Calculated properties

crystal & space group & system & functional & remark & result & experiment \\
\hline
β-cristobalite silicon dioxide & I-42d & +1.2% (100) biaxial strain & SCAN+rVV10 & - & calculated smallest direct gap 6.338 eV & unstrained SiO2 (P42/mnm): optical gap 8.75 eV (single crystal, 290 K, optical absorption threshold) \\
cubic KTaN₂ & Fd-3m & - & DFT-HSE06 & - & calculated smallest direct gap 2.367 eV; median energy of the optical transitions 5.699 eV & KTaN2 (Pbca): band gap 2.5 eV (powder, diffuse reflectance) \\
monoclinic ordered ZnGeSb₁.₅P₀.₅ & C2 & - & DFT-r2SCAN & - & calculated smallest direct gap 0.445 eV & - \\
MgHg2ZnTe4 & Pmm2 & - & optB88-vdW & - & calculated smallest direct gap 0.339 eV & - \\
rhombohedral Sr₂BiSbO₆ & R-3 & using the Ca₂BiSbO₆ cell parameters & B3PW91 & - & calculated smallest direct gap 4.648 eV; median energy of the optical transitions 9.522 eV & - \\
monoclinic K₄InBrCl₄ & Cm & +2.4% (001) biaxial strain & DFT-HSE06 & - & calculated smallest direct gap 4.105 eV & - \\
GeSiO4 & Cmmm & - & DFT-r2SCAN & - & calculated smallest direct gap 4.059 eV & - \\
triclinic C₂₄H₁₆F₄I₂N₂ & P-1 & -1.2% axial strain in the [010] direction & HSE06+D3(BJ) & doubtful: the cells may differ in a second way, such as a distortion that only some of them made, so their differences needn't come from the stated change & calculated smallest direct gap 4.393 eV; hole mass (harmonic mean over directions) 4.985 m_e & - \\
Ba2BiTaO6 & C2/m & - & HSE06@PBE & - & calculated smallest direct gap 3.617 eV & Ba2BiTaO6 (R-3): band gap 3.2 eV (film, 40 nm, optical absorption) \\
rhombohedral Ge₂Bi₂S₂Te₃ & R3m & (0001)-plane biaxial strain: +1.6%, cell clamped out of plane & r2SCAN+rVV10 & - & calculated smallest direct gap 0.768 eV & - \\
trigonal CrInO₄ & P-3m1 & - & vdW-DF & - & calculated smallest direct gap 2.559 eV & - \\
Cd2Be3O5 & I-4m2 & - & revTPSS & - & calculated smallest direct gap 1.281 eV & - \\